Computed values

Formula; Space group; Case; lab value; Functional; Remark; Result
ZnMg3O4; Cm; (31-3) facet; -; DFT-r2SCAN; -; E_surf 1.45 J/m²
tungsten(VI) oxide; P21/c; gap: own, wavelength: 589, thickness: 500; -; r2SCAN with independent particles and r2SCANh's gap, at 589 nm; -; "index of refraction at λ = 589 nm (if hν is below the direct bandgap) 2.39; optical birefringence at λ = 589 nm (provided ħω is below the direct bandgap) 0.185"
HgAg2GeTe3Se; Cm; temperature: 300; -; DFT-HSE06; k-mesh untested; "phonon thermal conductivity in the direction of highest conductivity at 300 K from HSE06 Boltzmann transport calculations 0.50 W/mK; average isotopically pure lattice thermal conductivity at 300 K (BTE, HSE06) 0.48 W/mK; HSE06 lattice thermal conductivity in the a direction at 300 K from the phonon BTE 0.45 W/mK; phononic thermal conductivity κph parallel to the crystallographic b axis at 300 K from the BTE at the HSE06 level 0.50 W/mK; lattice part of the thermal conductivity parallel to c at 300 K (Boltzmann transport theory, HSE06 hybrid DFT) 0.48 W/mK"
PbSnTe2; P4/mmm; -; -; r2SCAN+rVV10; -; atomic volume 33.0 Å³/atom
In2Ca; P63/mmc; -; -; optB86b-vdW; -; "volumetric mass density 5.61 g/cm³; energy above the convex hull of competing phases -63 meV/atom; DOS at the Fermi level 0.17 per eV per atom"
NiGd6Te2; P-62m; -; -; DFT-r2SCAN; -; "volumetric mass density 8.44 g/cm³; energy above the convex hull of competing phases -2 meV/atom; E_coh per atom 4.49 eV/atom; DOS at the Fermi level 0.68 per eV per atom"
AlZr3O; Cmcm; -; -; DFT-r2SCAN; -; "shear modulus 82 GPa; tensile modulus 207 GPa"
dolomite-type barium titanium borate; -; -; -; r2SCAN with independent particles and HSE06's gap, where absorption reaches 1 per μm; 0.35 eV above the gap; E(α = 1 μm⁻¹) 4.69 eV
AlTaO4; C2/m; temperature: 300; thermal conductivity = 3.9 W/(m K) (polycrystal, 94.5% dense, 298 K, laser flash with DSC heat capacity); DFT-HSE06; -; lattice part of the thermal conductivity parallel to c at 300 K (Boltzmann transport theory, HSE06 hybrid DFT) 14.91 W/mK
tetragonal spinel cobalt manganite; -; -; -; r2SCAN+U, with HSE06's ε∞; -; static εr 11.7
Ga10Sc11; I4/mmm; -; -; DFT-r2SCAN; -; "shear modulus 38 GPa; tensile modulus 99 GPa"
Sr2PdO3; Immm; start: r²SCAN; -; GW (G0W0 from r2SCAN); -; calculated Eg 2.17 eV